Simulation summary

Within r²SCAN, iron diarsenide (FeAs2) [I4/mcm, no. 140] is found to have a volume of 15.9 Å³ per atom. Measurements on FeAs2 (Pnnm) find a volume of 15.24 Å³/atom (diffraction). Within GGA-PBEsol, magnesium hexafluorostannate (MgSnF6) [Fm-3m, no. 225] is found to have a volume of 15.5 Å³ per atom. TlPt5Si [P4/mmm, no. 123] was studied in r²SCAN, where its volume equals 16.2 Å³ per atom. Within HSE, Li2GeO3 [Cmc21] is found to have a volume of 10.6 Å³ per atom. In experiments on it, the volume is 10.66 Å³/atom (diffraction). TlNb3 [Pm-3n, no. 223] was studied in GGA-PBEsol, where its volume equals 18.4 Å³ per atom. Experimentally, TlNb3 (Pm-3n) has a volume of 18.58 Å³/atom (diffraction). Within r2SCAN+rVV10, YKCs2I6 [Fm-3m, no. 225] is found to have a volume of 49.0 Å³ per atom. NaKTe [P63/mmc, no. 194] was studied in r2SCAN+rVV10, where its volume equals 32.4 Å³ per atom. In experiments on NaKTe (Pnma), the volume is 33.78 Å³/atom (diffraction). Within HSE, potassium metatitanate (K2TiO3) [Cmcm, no. 63] is found to have a volume of 16.0 Å³ per atom. ordered Ga0.25Al0.75 [Pm-3m, no. 221] was studied in r²SCAN, where its volume equals 16.1 Å³ per atom. LuNaO2 [R-3m, no. 166] was studied in r²SCAN, where its volume equals 13.1 Å³ per atom. Within r²SCAN, NiLiH3 [Pm-3m, no. 221] is found to have a volume of 6.7 Å³ per atom.